First-principles data

formula & space group & case & functional & remark & work function φ [eV] & observed \\
\hline
MoNW & Imma, orthorhombic & (110) slab, d_slab = 6.0 Å & r2SCAN & - & 4.26 & - \\
C54 titanium disilicide & - & (110) slab, d_slab = 8.2 Å & vdW-DF-C09 & - & 3.90 & TiSi2 (Fddd): work function 4 eV (approximate mid-value of reported values) \\
GePdTi & P6̄2m, hexagonal & (101̄0) slab, d_slab = 15.1 Å & optB88-vdW & - & 4.70 & - \\
MnP-type nickel germanide & - & (010) slab, d_slab = 6.9 Å & optB88-vdW & - & 4.59 & - \\
rock-salt TaC & Fm-3m & (001) surface, 9.0 Å film & PBE & - & 3.50 & work function 4.3 eV ((001) face, experiment quoted from Aizawa) \\
ordered Hf₀.₅Ti₀.₅Si₂ & F222, orthorhombic & (110) slab, d_slab = 8.5 Å & AM05 & - & 3.75 & - \\
TiW₅ & Cmmm, orthorhombic & (010) slab, d_slab = 6.7 Å & PBE & - & 4.91 & - \\
AuCuSn₈ & C222, orthorhombic & (010) slab, d_slab = 6.1 Å & PBEsol & - & 3.74 & - \\
titanium monoselenide (TiSe) & - & (100) thin film, approx. thickness 10 Å, S instead of the outermost Se & PBEsol & - & 4.74 & - \\
ordered TiSi₀.₅Ge₀.₅ & Pmn2₁, orthorhombic & (100) slab, d_slab = 5.5 Å & rSCAN & - & 4.19 & - \\
MnGa & - & (101) film, about 9 Å thick ({111} on the underlying cubic axes), with Al for the outermost Ga & PBEsol & - & 4.53 & - \\
TiTaSi4 & F222 & (110) surface, 8.3 Å film & rSCAN & - & 4.29 & - \\
scandium monosulfide (ScS) & - & (110) thin film, approx. thickness 9 Å, Pb instead of the outermost Sc & rVV10 & - & 3.36 & - \\
manganese monosulfide (MnS) & - & (001) thin film, approx. thickness 12 Å, Ni instead of the outermost Mn & PBEsol & - & 5.21 & - \\
D022 vanadium trialuminide & - & (100) slab, d_slab = 3.7 Å & PBEsol & - & 4.44 & - \\
Nb₂Si₆V & C222, orthorhombic & (001) slab, d_slab = 19.5 Å & PBEsol & - & 3.94 & - \\
manganese bismuth (MnBi) & P6₃/mmc, hexagonal & (101̄0) slab, d_slab = 11.0 Å & PBEsol & - & 4.31 & - \\
CuS₂Zn & P3m1, trigonal & (112̄0) slab, d_slab = 7.3 Å & PBE & - & 5.99 & - \\
ordered Ta₀.₅Nb₀.₅N & Pmm2, orthorhombic & (010) slab, d_slab = 13.2 Å & BLYP & - & 3.55 & - \\
Al₃CoNiPt & P4mm, tetragonal & (110) slab, d_slab = 6.1 Å & PBE & - & 4.82 & - \\
Ge₂MnNi₂ & Cmcm, orthorhombic & (001) slab, d_slab = 14.4 Å & LDA & doubtful & 4.91 & - \\
CaNiZnP2 & I-4m2 & (100) surface, 5.8 Å film & PBE+rVV10L & - & 4.19 & - \\
AlCoRu & Cmcm, orthorhombic & (001) slab, d_slab = 8.5 Å & PBEsol & - & 4.84 & - \\
Ag₂CaP₂ & I4/mmm, tetragonal & (100) slab, d_slab = 8.4 Å & PBE & - & 3.67 & - \\
TaSnSe4 & P2/m & sheet, 3 layers & LDA & - & 5.59 & - \\
AuPdSn₈ & C222, orthorhombic & (010) slab, d_slab = 17.3 Å & revPBE & - & 3.86 & - \\
In2PSb & - & (11-20) film, about 8 Å thick (on the ordered crystal's own axes), with N for the outermost P & HSE03 & - & 4.50 & - \\
gold (Au) & - & (111) thin film, around 12 Å in thickness & r2SCAN & - & 5.20 & - \\
Cu₂Sb₂Sr & P4/nmm, tetragonal & (100) slab, d_slab = 4.5 Å & PBEsol & - & 3.90 & - \\
GePb & F4̄3m, cubic & (110) slab, d_slab = 9.1 Å & PBE & - & 4.31 & - \\
Zintl phase sodium thallide & - & (001) slab, d_slab = 7.5 Å & PBEsol & - & 3.06 & - \\
C₂NbZr & R3̄m, rhombohedral & (112̄0) slab, d_slab = 6.5 Å & PBE & - & 3.52 & - \\